Compound, Symmetry, Case, Functional, Volume per atom [Å³ per atom], measured
PtIn₄, #123, -, r2SCAN, 24.9, -
Li₄LuAs₂, #166, -, r2SCAN+rVV10, 16.2, -
RbRu₃O₅N, #11, -, r2SCAN+rVV10, 14.8, -
MgS, #194, -, r2SCAN, 21.1, MgS (Fm-3m): volume = 17.61 Å³/atom (diffraction)
CsRbHgCl₄, #40, -, r2SCAN+rVV10, 33.9, -
CsSr2NpO6, R3m, -, r2SCAN, 17.8, -
InNb2CTe2, P-3m1, -, r2SCAN, 21.4, -
Li₂PtSb, #129, -, r2SCAN, 16.4, -
LiZr2P2N, P-3m1, -, r2SCAN, 16.2, -
Bi₄BrCl₃, #8, -, r2SCAN+rVV10, 32.0, -
AgPbI₃, #12, -, r2SCAN, 41.0, -
LiCa₂AlGe₂, #156, -, r2SCAN, 21.4, -
Ce₂MgGe₂, #127, -, r2SCAN, 24.9, volume = 24.92 Å³/atom (diffraction)
CoTiO2(OH)3, P1, no spin, r2SCAN+rVV10, 8.5, -
Sr₂FeSbO₆, #12, -, r2SCAN+U, 12.5, -
Rb(HF)F·H₂O, #9, -, r2SCAN+rVV10, 11.5, -
Rb3FeO3, P63/m, -, r2SCAN, 23.3, -
Mg₃Ru₂, #213, -, r2SCAN, 16.5, "volume = 16.68 Å³/atom (293 K, diffraction)"
FeGaN₂F₆, #46, -, r2SCAN+U, 13.5, -
perovskite SrHfS3, Pnma, -, r2SCAN+rVV10, 23.0, -
CdGeO₃, #15, -, PBE, 13.7, volume = 13.41 Å³/atom (diffraction)
Eu2VI4Br2, C2/m, -, PBE, 42.9, -
FeTiS2, P21/m, -, PBE, 14.5, -
TbRuB₂, #62, -, PBE, 12.6, -
TiBAsO₆, #46, -, HSE06, 12.8, -
KTaSe₃, #33, -, r2SCAN+rVV10, 27.1, -
witherite (BaCO3), Pnma, -, PBE, 15.9, volume = 15.19 Å³/atom (diffraction)
V4O4(OH), Cm, -, r2SCAN+U, 9.4, -
Ni3VTe4, P-43m, -, r2SCAN, 23.3, -
Li₂Te, #129, -, HSEsol, 20.8, Li2Te (Fm-3m): volume = 22.93 Å³/atom (diffraction)
TaRhSn, #190, -, r2SCAN, 17.5, -
MgRuSe₂, #164, -, r2SCAN+rVV10, 18.2, -